Ti₂Ge(101̄0) slab [P6̄2m, no. 189], 11.9 Å film
functional: r2SCAN+SOC
computed band gap: 0.0 eV

CoRuZrSc [F4̄3m, no. 216]
functional: r2SCAN+rVV10
volume: 16 Å³/atom

In₂Ag₂MgSr(101̄0) slab [P3̄m1, no. 164], 12.3 Å film
functional: hybrid DFT (HSE06)
remark: doubtful: it includes the strain energy of another functional's geometry
surface energy: 0.9 J/m2

Sb₃O₄Cl [P2/c, no. 13], Va_Cl× center, 32-atom cell
functional: SCAN
remark: doubtful: the result may have an error that comes from the set-up or the analysis
largest spin moment on one atom: 0.122 μB

Al₃Fe₈(101̄1) slab [R3̄m, no. 166], 6.9 Å film
functional: DFT-PBEsol
surface energy: 2.7 J/m2

NbScHfB₆ [P6̄m2, no. 187]
functional: PET-MAD-S 1.6 (machine-learned potential)
bulk modulus: 194 GPa

Ca₄Sr₈Ba [I4/m, no. 87]
functional: DFT-PBEsol
density of states within about 0.4 eV of the Fermi level: 1.405 states/eV per atom
shear modulus (Hill average): 6.48 GPa
Young's modulus (Hill average): 16.75 GPa
elastic constant C11: 18.12 GPa
elastic constant C12: 10.55 GPa
elastic constant C13: 11.84 GPa

ScYO₃(001) slab [Pnma, no. 62], 10.8 Å film
functional: hybrid DFT (HSE06)
mean distance to the nearest neighbour: 2.091 Å
distance between the film's outermost nuclei: 9.688 Å
shortest distance between two atoms: 1.996 Å

Co [Fm-3m]
functional: DFT (LDA)
volume: 10 Å³/atom
observed: volume 11.13 Å³/atom (diffraction)

TiZr₂Se₆, Va_Se× center in a sheet, 36-atom cell, from the pure elements
functional: MACE-MPA-0 (machine-learned potential)
defect formation energy: 1.7 eV

AlFeLa₂O₆ [I4/m, no. 87]
functional: DFT-PBEsol
remark: not the ground state
hole mass (harmonic mean over directions): 1.514 m_e
largest spin moment on one atom: 3.872 μB

Al₅Ni, film, in (110) orientation,, about 8 Å thick, with Ti for the outermost Al
functional: DFT-PBEsol
density of states within about 0.2 eV of the Fermi level: 0.980 states/eV per atom
spin polarisation near the Fermi level: -6.14 %
largest spin moment on one atom: 0.296 μB

Sr₃Si₂As₄(001) slab [C2/c, no. 15], 12.4 Å film
functional: DFT (LDA)
computed band gap: 1.1 eV

BiSn₂Cu₃(101̄0) slab [P6₃/mmc, no. 194], 10.9 Å film
functional: HISS
remark: doubtful: it includes the strain energy of another functional's geometry
surface energy: 0.6 J/m2

CdO(101) slab [I4/mcm, no. 140], 8.0 Å film
functional: rev-vdW-DF2
remark: doubtful: it includes the strain energy of another functional's geometry
surface energy: 0.8 J/m2
observed: CdO (Fm-3m): mean surface energy 0.5 J/m² (rough surface enthalpy from heat of dissolution of powder, heat of solution calorimetry)

Al₄GaCo₅(110) slab [P4/mmm, no. 123], 8.0 Å film
functional: hybrid DFT (HSE06)
density of states within about 0.2 eV of the Fermi level: 0.324 states/eV per atom

Ti₂HfS₃Se₃ [Cm, no. 8]
functional: rev-vdW-DF2
energy of formation: -1.4 eV/atom

Ga₄SeSTe₄ [Cm, no. 8]
functional: DFT (LDA)
remark: doubtful: it includes the strain energy of another functional's geometry
energy of formation: -0.4 eV/atom

AuLaOS [Cmme, no. 67]
functional: DFT (LDA)
computed widest gap near the Fermi level: 0.810 eV
computed gap between filled and empty levels: 0.810 eV

Al4Se3S2 [C2/m]
functional: PBEsol+D3(BJ)
density of states within about 0.4 eV of the Fermi level: 0.219 states/eV per atom

Al₃As₂Sb [Pm, no. 6], Hᵢ× center, 48-atom cell
functional: DFT (LDA)
computed widest gap near the Fermi level: 0.952 eV
computed gap between filled and empty levels: 0.000 eV

Ni₄TiHf₂Si₄ [Immm, no. 71], Co_Ni center, 1 in 12
functional: SevenNet-0 (machine-learned potential)
substitution energy: 0.1 eV

H₆CoN₂Cl₂ [Imma, no. 74], N_Cl× center, 44-atom cell, from the pure elements
functional: DFT-PBEsol
defect formation energy: 2.5 eV

InCu₄Mn [P6₃mc, no. 186]
functional: DFT-PBEsol
density of states within about 0.4 eV of the Fermi level: 0.367 states/eV per atom
spin polarisation near the Fermi level: -1.99 %
largest spin moment on one atom: 3.961 μB
observed: ordered moment 4.5 μB (for Mn, at 22 K, by neutron diffraction)